Within SCAN, TiPtZnIn in F-43m (on the lattice of TiNiZnIn) is found to have a N(E) within ~0.2 eV of EF of 0.465 states/eV per atom and an average Fermi velocity of 3.999 10⁵ m/s.
Within HISS, FeCo2Ga in Fm-3m (remark: doubtful) is found to have a lowest zone-center optical phonon frequency (negative if imaginary) of 204.2 cm-1.
In5AlN3P3 in P3m1 (+5.4% shear strain between [0001] and [1-100]) was studied in HSE06, where its N(E) within ~0.4 eV of EF equals 0.038 states/eV per atom, its strain-induced change in total energy equals 6.021 meV per atom and its shear stress component equals 1.845 GPa.
Within HSE06, Hf2ZrSnS8 in C2/m is found to have a hole effective mass mh* harmonically averaged over directions of 0.717 m_e.
Within r2SCAN+D3(BJ), Ti3S3Se2Te in R3 (+3.6% uniaxial strain along [0001], other dimensions held) is found to have a lowest zone-center optical phonon frequency (negative if imaginary) of 100.3 cm-1.
NbPt2 in Immm was studied in SCAN, where its calculated Eg equals 0.00 eV.
ZrGeSb in P4/nmm (-1% uniaxial strain along [001]) was studied in HISS, where its mean atomic volume equals 20.6 A^3/atom.
TaAu3Al2 in P4/mmm was studied in optPBE-vdW, where its mean atomic volume equals 17.0 A^3/atom.
Within PET-MAD-S 1.6 (machine-learned potential), Ti2InB2 in Cmmm is found to have a mean atomic volume of 12.6 A^3/atom.
CoCu5 in P4/mmm (on the lattice of CoPt5) was studied in PBEsol+DMFT, where its largest lasting magnetic moment of any d shell in the paramagnetic regime equals 1.838 Bohr magnetons and its largest instantaneous d-shell magnetic moment equals 1.945 Bohr magnetons.
Within LDA, O in P42/mnm (at 3 GPa) is found to have a mean atomic volume of 11.9 A^3/atom.
Within r2SCAN, α-B6O is found to have a lowest zone-center optical phonon frequency (negative if imaginary) of 383.2 cm-1, a directionally averaged lattice thermal conductivity κL at room temperature of 247.3 W/mK, a lattice thermal conductivity perpendicular to the c axis at room temperature of 271.6 W/mK, a lattice contribution to the c-axis thermal conductivity at room temperature of 198.8 W/mK and a directionally averaged lattice thermal conductivity at room temperature without isotope scattering of 285.1 W/mK.
Within LDA, CsPbBr3 in I4/mcm (-0.8% biaxial strain in the (110) plane) is found to have a calculated Eg of 1.52 eV.
Ca3SeSiC2 in Cmmm was studied in vdW-DF-C09, where its ΔEf equals -0.26 eV atom⁻¹.
MgSnHg2S4 in I-42m was studied in HSE06, where its lowest zone-center optical phonon frequency (negative if imaginary) equals 24.71 cm-1.
Hf2MoAu in P4/mmm was studied in r2SCAN (remark: without LO-TO splitting), where its maximum zone-center phonon frequency (no LO-TO splitting) equals 201 cm-1.
Within r2SCAN, SbNbO4 in Cmc21 (+1.6% biaxial strain in the (001) plane, other dimensions held) (remark: without LO-TO splitting) is found to have a maximum zone-center phonon frequency (no LO-TO splitting) of 868 cm-1.
VFe4AlSi2 in R-3m (-1.5% biaxial strain in the (10-10) plane) was studied in HSE06 (remark: without LO-TO splitting), where its maximum zone-center phonon frequency (no LO-TO splitting) equals 426 cm-1.
Within optB88-vdW, MnCu in P4/mmm is found to have a N(E) within ~0.4 eV of EF of 0.781 states/eV per atom and a largest atomic spin magnetic moment of 3.299 Bohr magnetons.
CeMg2Si2-type BaPd2As2 was studied in vdW-DF2 (remark: without LO-TO splitting), where its maximum zone-center phonon frequency (no LO-TO splitting) equals 175 cm-1.
Within PBEsol, NbPdPt in I4mm (remark: doubtful: differences from other cells or methods may come from unequal k-meshes, smearings or other settings; without LO-TO splitting) is found to have a maximum zone-center phonon frequency (no LO-TO splitting) of 203 cm-1.
Within HSE06, CaCd2Ag2 in I4/mmm is found to have a calculated Eg of 0.00 eV.
Within SOGGA, geikielite (MgTiO3) in R-3 (remark: without LO-TO splitting) is found to have a maximum zone-center phonon frequency (no LO-TO splitting) of 703 cm-1. As measured, it has a highest zone-centre phonon of 714 cm⁻¹ (powder, 293 K, Raman spectroscopy).
Within PBEsol, LaAuZn2 in R3m is found to have a bulk modulus K of 76 GPa.